DFT results

crystal  space group  system  measured  functional  result
Ca$_4$HfN$_4$  P$\bar{1}$  -2% biaxial strain in the (100) plane  -  DFT-r2SCAN  lattice parameter along the a axis 6.152 Å; b lattice parameter 5.987 Å; cell parameter along the c axis 9.082 Å; mass per unit volume 4.421 g/cm^3; average nearest-neighbor distance 2.210 Å; minimum first-shell coordination distance d$_{min}$ of N 2.029 Å
Fe$_2$Pt$_3$Ni$_3$  P4mm  -  -  DFT-PBEsol  lattice parameter along the a axis 3.745 Å; cell parameter along the c axis 7.169 Å; mass per unit volume 14.41 g/cm^3; average nearest-neighbor distance 2.519 Å; minimum first-shell coordination distance d$_{min}$ of Pt 2.549 Å; largest Pt–ligand distance in the first coordination shell 2.751 Å
HfTa$_4$C$_5$  Immm  +1% uniaxial strain along [001]  -  DFT-r2SCAN  lattice parameter along the a axis 3.168 Å; b lattice parameter 4.495 Å; cell parameter along the c axis 16.05 Å; mass per unit volume 13.99 g/cm^3; average nearest-neighbor distance 2.240 Å; minimum first-shell coordination distance d$_{min}$ of C 2.236 Å
CoFe  Cmmm  at 8 GPa  CoFe (wairauite, Pm-3m) at ambient pressure: density 8.23 g/cm³ (calculated from X-ray cell)  DFT-PBEsol  lattice parameter along the a axis 2.745 Å; b lattice parameter 3.929 Å; cell parameter along the c axis 3.899 Å; mass per unit volume 9.065 g/cm^3; average nearest-neighbor distance 2.384 Å; minimum first-shell coordination distance d$_{min}$ of Fe 2.384 Å
Mo2Se3Te  P3m1  +1.5% uniaxial strain along [0001]  -  PBE+D3(BJ)  lattice parameter along the a axis 3.328 Å; cell parameter along the c axis 13.16 Å; mass per unit volume 7.317 g/cm^3; average nearest-neighbor distance 2.564 Å; minimum first-shell coordination distance d$_{min}$ of Te 2.705 Å; largest Te–ligand distance in the first coordination shell 2.705 Å
ordered GaP$_{0.5}$As$_{0.5}$  Pmc2$_1$  -  -  DFT-PBE  lattice parameter along the a axis 3.966 Å; b lattice parameter 6.864 Å; cell parameter along the c axis 6.530 Å; mass per unit volume 4.583 g/cm^3; average nearest-neighbor distance 2.409 Å; minimum first-shell coordination distance d$_{min}$ of Ga 2.385 Å
Y$_3$In$_4$AlN$_8$  C222  +4.5% uniaxial strain along [100]  -  DFT-PBEsol  lattice parameter along the a axis 6.937 Å; b lattice parameter 9.049 Å; cell parameter along the c axis 6.661 Å; mass per unit volume 6.870 g/cm^3; average nearest-neighbor distance 2.210 Å; minimum first-shell coordination distance d$_{min}$ of Al 2.044 Å
CuBiOTe  P4/nmm  -  a = 4.042, c = 9.532 Å (powder XRD)  DFT-r2SCAN  lattice parameter along the a axis 4.030 Å; cell parameter along the c axis 9.639 Å; mass per unit volume 8.827 g/cm^3; average nearest-neighbor distance 2.501 Å; minimum first-shell coordination distance d$_{min}$ of Bi 2.355 Å; largest Bi–ligand distance in the first coordination shell 2.355 Å
orthorhombic BaTiO$_3$  -  -1.6% biaxial strain in the (001) plane  BaTiO3 (Amm2): a = 3.99, b = 5.669, c = 5.682 Å (diffraction, on the paper's own axes); unstrained BaTiO3 (P4mm): density 5.9 g/cm³ (single crystal, given as specific gravity)  DFT-PBEsol  lattice parameter along the a axis 3.898 Å; b lattice parameter 5.593 Å; cell parameter along the c axis 5.758 Å; mass per unit volume 6.170 g/cm^3; average nearest-neighbor distance 2.064 Å; minimum first-shell coordination distance d$_{min}$ of Ti 1.867 Å
HfZrGe$_2$O$_8$  I$\bar{4}$  -0.75% biaxial strain in the (001) plane  -  DFT-PBE  lattice parameter along the a axis 4.875 Å; cell parameter along the c axis 10.72 Å; mass per unit volume 7.080 g/cm^3; average nearest-neighbor distance 1.855 Å; minimum first-shell coordination distance d$_{min}$ of O 1.799 Å; largest O–ligand distance in the first coordination shell 1.800 Å
rhombohedral Gd-Sm-Fe-Ni compound Gd2SmFe6Ni3  R-3m, rhombohedral  -  -  PBE+U  lattice parameter along the a axis 5.053 Å; cell parameter along the c axis 25.20 Å
InPS$_4$  I$\bar{4}$  at 1 GPa  InPS4 (tetragonal, I-4) at ambient pressure: a = 5.59 Å, density 3.16 g/cm³  DFT-PBE  lattice parameter along the a axis 5.709 Å; cell parameter along the c axis 9.098 Å; mass per unit volume 3.069 g/cm^3; average nearest-neighbor distance 2.132 Å; minimum first-shell coordination distance d$_{min}$ of P 2.056 Å; largest P–ligand distance in the first coordination shell 2.056 Å